First-principles data

| Compound | Symmetry | Case | Theory | Result | experiment |
|---|---|---|---|---|---|
| L10 TiAl | - | P = 6 GPa | PBEsol | lattice parameter a 2.755 Å; c lattice constant 3.969 Å; D_calc 4.126 g/cm³; mean nearest-neighbor separation 2.755 Å; minimum first-shell distance around Ti 2.755 Å; maximum distance from Ti to its first-shell neighbors 2.781 Å | TiAl (tetragonal P4/mmm): a = 2.831, c = 4.067 Å (phase in multiphase Ta-doped Ti-Al alloy, XRD Rietveld refinement); TiAl (γ, L1_0, P4/mmm) at ambient pressure: density = 3.837 g/cm³ |
| Fe14CoNi | Pm-3m, #221 | - | PBE | lattice parameter a 5.688 Å | - |
| TiZrS4 | P3m1, #156 | -0.75% strain applied along the [11-20] axis | PBE+D3(BJ) | lattice parameter a 3.512 Å; c lattice constant 11.45 Å; D_calc 3.648 g/cm³; mean nearest-neighbor separation 2.483 Å; minimum first-shell distance around Ti 2.434 Å; maximum distance from Ti to its first-shell neighbors 2.450 Å | - |
| FeCoNi2B2 | Fmm2, #42 | +1.2% strain applied along the [010] axis | PBEsol | lattice parameter a 4.140 Å; unit cell dimension b 7.122 Å; c lattice constant 6.955 Å; D_calc 8.220 g/cm³; mean nearest-neighbor separation 2.106 Å; minimum first-shell distance around Co 2.135 Å | - |
| wurtzite AlP | P63mc, #186 | P = 2 GPa | PBEsol | lattice parameter a 3.833 Å; c lattice constant 6.294 Å; D_calc 2.403 g/cm³; mean nearest-neighbor separation 2.349 Å; minimum first-shell distance around Al 2.349 Å; maximum distance from Al to its first-shell neighbors 2.359 Å | AlP (F-43m) at ambient pressure: density = 2.38 g/cm³ (298 K) |
| NdMnB4 | Pbam, #55 | - | PBE | lattice parameter a 6.017 Å; unit cell dimension b 11.65 Å; c lattice constant 3.504 Å | - |
| Be2Pb2As3P | R3m, #160 | - | PBEsol | lattice parameter a 3.957 Å; c lattice constant 39.86 Å; D_calc 6.343 g/cm³; mean nearest-neighbor separation 2.379 Å | - |
| Sn2Si3C4Ge | P3m1 | -2.25% biaxial strain in the (0001) plane | rev-vdW-DF2 | lattice parameter a 3.097 Å; c lattice constant 16.86 Å; D_calc 5.245 g/cm³; mean nearest-neighbor separation 2.027 Å; minimum first-shell distance around Si 1.854 Å; maximum distance from Si to its first-shell neighbors 1.916 Å | - |
| LaIrGe3 | I4mm, #107 | - | PBEsol | lattice parameter a 4.412 Å; c lattice constant 10.05 Å; D_calc 9.319 g/cm³; mean nearest-neighbor separation 2.579 Å | a = 4.434 Å (single crystal, 300 K, single-crystal X-ray diffraction) |
| LiMn2F7 | C2/c, #15 | - | PBE+U | lattice parameter a 17.15 Å; unit cell dimension b 5.106 Å; c lattice constant 5.596 Å; β angle of the conventional unit cell 90.60 deg | - |
| Zn3SSeTe | P3m1, #156 | +3% equibiaxial strain in (11-20) | PBE | lattice parameter a 4.158 Å; c lattice constant 20.70 Å; D_calc 4.783 g/cm³; mean nearest-neighbor separation 2.496 Å; minimum first-shell distance around Se 2.511 Å; maximum distance from Se to its first-shell neighbors 2.549 Å | - |
| Ga3AlP4 | R3m, #160 | - | PBEsol | lattice parameter a 3.851 Å; c lattice constant 37.73 Å; D_calc 3.701 g/cm³; mean nearest-neighbor separation 2.356 Å | - |
| MnPS3 | C2/m, #12 | -3% strain applied along the [100] axis | rev-vdW-DF2 | lattice parameter a 5.814 Å; unit cell dimension b 10.51 Å; c lattice constant 6.680 Å; D_calc 3.088 g/cm³; mean nearest-neighbor separation 2.138 Å; minimum first-shell distance around P 2.029 Å | MnPS3 (monoclinic layered, C2/m): a = 6.078, b = 10.533, c = 6.789 Å (single crystal, single-crystal XRD, on the paper's own axes) |
| Ta5N6 | P63/mcm | - | PBEsol | lattice parameter a 5.171 Å; c lattice constant 10.35 Å; D_calc 13.70 g/cm³; mean nearest-neighbor separation 2.138 Å | a = 5.16, c = 10.27 Å (hexagonal, X-ray and neutron diffraction) |
| Hf2S2SeTe | P3m1, #156 | +2.4% equibiaxial strain in (0001) | PBE+D3(BJ) | lattice parameter a 3.690 Å; c lattice constant 12.53 Å; D_calc 7.056 g/cm³; mean nearest-neighbor separation 2.651 Å; minimum first-shell distance around S 2.539 Å; maximum distance from S to its first-shell neighbors 2.587 Å | - |
| TaNbCN | P4/mmm, #123 | - | PBEsol | lattice parameter a 3.115 Å; c lattice constant 4.418 Å; D_calc 11.62 g/cm³; mean nearest-neighbor separation 2.202 Å | - |
| w-BN | P63mc, #186 | +1.5% strain applied along the [11-20] axis | PBEsol | lattice parameter a 2.546 Å; c lattice constant 4.200 Å; D_calc 3.465 g/cm³; mean nearest-neighbor separation 1.559 Å; minimum first-shell distance around B 1.559 Å; maximum distance from B to its first-shell neighbors 1.574 Å | unstrained BN (wurtzite, P63mc): a = 2.553, c = 4.228 Å (XRD), density = 3.48 g/cm³ (300 K) |
| YSc2Ga3N6 | C2 | +0.5% biaxial strain in the (010) plane | PBEsol | lattice parameter a 5.544 Å; unit cell dimension b 9.264 Å; c lattice constant 5.517 Å; D_calc 5.929 g/cm³; mean nearest-neighbor separation 2.128 Å; minimum first-shell distance around N 2.053 Å | - |
| TiCl4 | P2/c, #13 | -1.6% equibiaxial strain in (001) | PBE+D3(BJ) | lattice parameter a 6.011 Å; unit cell dimension b 7.100 Å; c lattice constant 5.924 Å; D_calc 2.594 g/cm³; mean nearest-neighbor separation 2.255 Å; minimum first-shell distance around Cl 2.187 Å | unstrained TiCl4 (monoclinic, P21/c): density = 2.11 g/cm³ (X-ray diffraction) |
| Hf2ZrS5Se | P3m1, #156 | -1.5% equibiaxial strain in (0001) | r2SCAN+D3(BJ) | lattice parameter a 3.602 Å; c lattice constant 17.85 Å; D_calc 5.693 g/cm³; mean nearest-neighbor separation 2.546 Å; minimum first-shell distance around S 2.517 Å; maximum distance from S to its first-shell neighbors 2.548 Å | - |
| rock-salt NbC | - | - | PBEsol | lattice parameter a 4.448 Å; D_calc 7.918 g/cm³; mean nearest-neighbor separation 2.224 Å | a = 4.47 Å (fcc, 298 K), density = 7.78 g/cm³ (B1 (rock salt)) |
| HfRuSi4 | Amm2, #38 | P = 4 GPa | PBE | lattice parameter a 3.627 Å; unit cell dimension b 3.631 Å; c lattice constant 13.17 Å; D_calc 7.502 g/cm³; mean nearest-neighbor separation 2.505 Å; Ru-site bond length averaged over the 10 nearest neighbours 2.591 Å | - |
| Mo2Pt3Pd | Pmm2, #25 | +2% equibiaxial strain in (001) | PBEsol | lattice parameter a 2.795 Å; unit cell dimension b 4.003 Å; c lattice constant 8.133 Å; D_calc 16.13 g/cm³; mean nearest-neighbor separation 2.691 Å; minimum first-shell distance around Pt 2.669 Å | - |
| Sb4S3SeTe2 | - | sheet | PBEsol | lattice parameter a 4.015 Å; unit cell dimension b 6.941 Å; mean nearest-neighbor separation 2.766 Å; vertical height h between the lowest and highest atoms 6.946 Å; minimum first-shell distance around S 2.643 Å; maximum distance from S to its first-shell neighbors 2.993 Å | - |